When BiGaAl2S6 [C2/c] is calculated with r²SCAN and r²SCAN+rVV10, the static relative permittivity is 13.2.
When NdSeF [P4/nmm] is calculated with r2SCAN, the static relative permittivity is 15.7.
We ran r2SCAN on CaY2O4 [Cmcm] and found that its static relative permittivity is 26.6.
When ZnCo2S4 [Fd-3m] is calculated with r2SCAN, the static relative permittivity is 12.8.
When Mg4P6N12Te [I-43m] is calculated with r2SCAN, the static relative permittivity is 7.8.
When Zn4Se3S [P-43m] is calculated with r2SCAN, the static relative permittivity is 9.3.
We ran r²SCAN and HSE06 on Ba3CaRu2O9 [P63/mmc] (remark: has imaginary modes) and found that its static relative permittivity is 24.0.
We ran r²SCAN+U and HSE06 on MoO(PO4) [Pnma] and found that its static relative permittivity is 8.2.
When CaCoGeO4 [Pnma] is calculated with r²SCAN+U and HSE06, the static relative permittivity is 7.8.
We ran r²SCAN and HSE06 on CuCdF4 [I4/mcm] and found that its static relative permittivity is 6.9.
We ran r²SCAN and HSE06 on PdGeF6 [R-3] and found that its static relative permittivity is 5.3.
When AgFeS2 (silver iron disulfide) [I-42d] is calculated with r²SCAN and HSE06, the static relative permittivity is 11.3.
When kusachiite (bismuth cuprate) is calculated with PBEsol+U, the static relative permittivity is 22.4. Experimentally, Bi2CuO4 (P4/ncc) has a static permittivity of 30 (single crystal, along c, parallel-plate capacitance).
We ran r2SCAN on orthorhombic barium cerium oxide [Pnma] and found that its static relative permittivity is 28.7.
We ran r²SCAN and HSE06 on CaMnOSe [Cmc21] and found that its static relative permittivity is 9.9.
We ran r²SCAN+U and HSE06 on MnFe(PO4)2 [Pmc21] and found that its static relative permittivity is 9.8.